Computed values

Fe2Au6Ag (No. 12)
functional: WC
DOS near EF (about ±0.2 eV): 0.874 states/eV per atom
spin polarisation near the Fermi level: -67.10 %
largest atomic spin magnetic moment: 3.101 Bohr magnetons

Ta2MoOs (No. 225), cell parameters taken from Ta2MoFe
functional: HSE06
DOS near EF (about ±0.2 eV): 0.197 states/eV per atom
average vF: 4.102 10⁵ m/s

RuCo2NiAl4 (No. 123), +1.2% equibiaxial strain in (100)
functional: HSE03
DOS near EF (about ±0.2 eV): 0.234 states/eV per atom
spin polarisation near the Fermi level: 8.77 %
largest atomic spin magnetic moment: 1.290 Bohr magnetons

Ir7Ge (Fm-3m)
functional: rVV10
DOS near EF (about ±0.2 eV): 0.776 states/eV per atom

B2 SnTe
functional: HSE12
DOS near EF (about ±0.2 eV): 0.482 states/eV per atom
average vF: 8.984 10⁵ m/s

W2Ru7Ni (No. 156)
functional: v2-sregTM
DOS near EF (about ±0.2 eV): 0.901 states/eV per atom

trigonal BaSi2 (P-3m1), -1% uniaxial strain along [1-100]
functional: PBEsol
DOS near EF (about ±0.2 eV): 0.358 states/eV per atom
average vF: 5.954 10⁵ m/s
strain energy Es: 0.766 meV/atom
uniaxial stress (tension positive): -0.934 GPa

MgAlBr6 (No. 225)
functional: LDA
DOS near EF (about ±0.2 eV): 0.661 states/eV per atom

Ti5Ru3 (No. 123)
functional: optB88-vdW
DOS near EF (about ±0.2 eV): 0.710 states/eV per atom

MgPt4Zn3 (No. 139), -1.2% equibiaxial strain in (100)
functional: r²SCAN
DOS near EF (about ±0.2 eV): 0.206 states/eV per atom
strain energy Es: 3.270 meV/atom
average in-plane normal stress (+ tensile, − compressive): -3.041 GPa

ZrCoAs (P4/nmm)
functional: OFR2
DOS near EF (about ±0.2 eV): 0.803 states/eV per atom

Rb2N2F (No. 12), +1.2% [001]/[010] shear strain
functional: LDA
DOS near EF (about ±0.2 eV): 0.436 states/eV per atom
strain energy Es: 0.147 meV/atom
τ: 0.204 GPa

Zr2CoNiSi2 (No. 12), -0.75% axial strain in the [100] direction
functional: OFR2
DOS near EF (about ±0.2 eV): 0.575 states/eV per atom

Cu4LiAl (No. 12), +2% axial strain in the [001] direction
functional: PBEsol
DOS near EF (about ±0.2 eV): 0.295 states/eV per atom
strain energy Es: 1.526 meV/atom
uniaxial stress (tension positive): 1.784 GPa

Fe2B (No. 140)
functional: PBEsol
DOS near EF (about ±0.2 eV): 0.836 states/eV per atom
spin polarisation near the Fermi level: -11.33 %
largest atomic spin magnetic moment: 1.683 Bohr magnetons
magnetocrystalline anisotropy energy (positive for an easy axis): 0.040 meV/atom
Ku: 0.749 MJ/m³
orbital magnetic moment μL of the most magnetic species: 0.038 Bohr magnetons
measured: ordered moment 1.9 μB (tetragonal CuAl2-type, for Fe), magnetic anisotropy constant 0.43 MJ/m³ (magnitude only)

Ta2GaC MAX phase (No. 194), -1% equibiaxial strain in (0001)
functional: GAM
DOS near EF (about ±0.2 eV): 0.335 states/eV per atom
strain energy Es: 3.736 meV/atom
average in-plane normal stress (+ tensile, − compressive): -4.091 GPa

Mg2TiHg (P4/mmm)
functional: MS2
DOS near EF (about ±0.2 eV): 0.770 states/eV per atom
average vF: 3.670 10⁵ m/s

KNi2Sb2P2 (No. 71), +3% [010]/[001] shear strain
functional: optB88-vdW
DOS near EF (about ±0.2 eV): 0.425 states/eV per atom

YAg (Cmcm)
functional: TM
DOS near EF (about ±0.2 eV): 0.929 states/eV per atom
average vF: 3.143 10⁵ m/s

Hf3Nb3Ge2Si (P-62m)
functional: r²SCAN
DOS near EF (about ±0.2 eV): 0.503 states/eV per atom

Y2Co4Si3P (No. 99), (101)-layered antiferromagnetic order
functional: HSE06
remark: doubtful: a missing or small moment may come from starting with too little spin, or none
DOS near EF (about ±0.2 eV): 0.237 states/eV per atom
largest atomic spin magnetic moment: 0.001 Bohr magnetons

HfWSe4 (No. 10), +0.75% equibiaxial strain in (001)
functional: HSE06
DOS near EF (about ±0.2 eV): 0.437 states/eV per atom

GePbC (No. 109)
functional: LDA
DOS near EF (about ±0.2 eV): 0.477 states/eV per atom

ScPd2Ga4 (No. 166)
functional: rVV10
DOS near EF (about ±0.2 eV): 0.363 states/eV per atom